Computed values

lanthanum sulfofluoride (space group #187)
functional: LDA
calculated minimum direct band gap: 1.435 eV
observed: LaSF (P4/nmm): band gap 2.71 eV (powder, diffuse reflectance)

In₃AsSSe₂(100) (space group #31), film thickness 8.2 Å
functional: BEEF-vdW
calculated minimum direct band gap: 1.075 eV

Ga₂SeS (space group #160)
functional: r2SCAN
calculated minimum direct band gap: 1.746 eV

LuScS2Br2 (space group Pmm2), sheet, 2 layers
functional: HSE06+D3(BJ)
calculated minimum direct band gap: 3.351 eV
hole conductivity effective mass (directional harmonic mean): 0.452 m₀

Bi₂Te₂Se(010) (space group #11), film thickness 4.3 Å
functional: HSE06
calculated minimum direct band gap: 1.123 eV
observed: bulk Bi2Te2Se (R-3m): band gap 0.29 eV (maximum of Bi2Te3-Bi2Se3 solid solutions, near this composition)

Mo2Se3Te (space group P2/m), sheet, 1 layer
functional: HSE06+D3
calculated minimum direct band gap: 1.920 eV
observed: Mo2Se3Te (alloy, P63/mmc): optical gap 1.42 eV (1 layer, photoluminescence peak)

In₂GaP₂As(010) (space group #8), film thickness 8.2 Å
functional: PBEsol
calculated minimum direct band gap: 1.257 eV

Pb₂CdSeTe₂(112̄0) (space group #156), film thickness 6.6 Å
functional: HISS
calculated minimum direct band gap: 1.434 eV

KTcO₃(001) (space group #11), film thickness 19.6 Å
functional: r2SCAN
calculated minimum direct band gap: 1.184 eV

Cs₂SnHg₂Te₄(010) (space group #12), film thickness 9.4 Å
functional: HSE06
calculated minimum direct band gap: 1.351 eV

Cd₅SSe₄(100) (space group #119), film thickness 4.3 Å
functional: HISS
calculated minimum direct band gap: 3.120 eV

Sb2S2Te (space group R3m)
functional: HSE06+D3(BJ)
calculated minimum direct band gap: 1.032 eV

CuZnAs(110) (space group #216), film thickness 4.1 Å
functional: LDA
calculated minimum direct band gap: 0.159 eV

MgZn2SSe2 (space group I-4m2), (100) surface, 7.9 Å film
functional: HSE03
calculated minimum direct band gap: 3.084 eV

BaGeP₂(110) (space group #122), film thickness 10.2 Å
functional: r²SCAN+SOC
calculated minimum direct band gap: 1.652 eV

Cu₂HfSe₃ (space group #11)
functional: HLE17
calculated minimum direct band gap: 0.816 eV